Simulation summary

According to r²SCAN, Li$_{3}$Ag (Pmmn) has a computed bandgap energy of 0.00 eV.
At the MPB, on r2SCAN with the gap of HSE06 level, Cu$_{2}$In$_{2}$SeS$_{3}$ (C2) shows a minimum pitch between two waveguides at 1550 nm of 1341 nm.
According to r2SCAN+rVV10, La$_{3}$Bi$_{2}$Se(10$\bar{1}$3) (P$\bar{3}$m1) has an E$_{surf}$ of 0.78 J m⁻².
According to HSE06, wurtz-kesterite Li$_{2}$ZnSnS$_{4}$ has a computed smallest valence-to-conduction band separation at the same k-point of 3.37 eV and a computed band gap with SOC of 3.35 eV. In the lab, it shows a band gap of 2.87 eV (powder, diffuse reflectance).
According to r2SCAN+U, NiTe2O5 (Pnma) has an incompressibility of 57 GPa.
At the Boltzmann equation in the hybrid HSE06 level, In$_{2}$GeTe (I$\bar{4}$2d) (temperature: 300) shows a HSE06-BTE average phonon linewidth normalized by frequency at 300 K of 0.98 % and a wave-like tunneling fraction of κ$_{L}$ at 300 K from the Boltzmann transport equation with HSE06 of 1.70 %.
At the r²SCAN level, SrZr$_{3}$N$_{4}$ (R$\bar{3}$m) shows a root mean square Fermi velocity of 6.87 10⁵ m/s, a plasma frequency along the a axis of 4.87 eV, an unscreened plasma frequency along b of 4.87 eV and a plasma energy along the c direction of 3.94 eV.
At the r²SCAN level, ScCu$_{3}$Al$_{2}$ (P6$_{3}$/mmc) shows a shear modulus μ of 68 GPa and a Young's modulus E of 172 GPa.